Calculated properties

* cadmium(II) telluride (CdTe) in P6422: SevenNet-l3i5 (machine-learned potential) mean atomic volume 32.4 Å³ per atom; vs lab value: CdTe (F-43m): volume 34.01 Å³/atom (diffraction)
* Cd2HgSe3 in Imm2: DFT-PBEsol E_f -0.44 eV per atom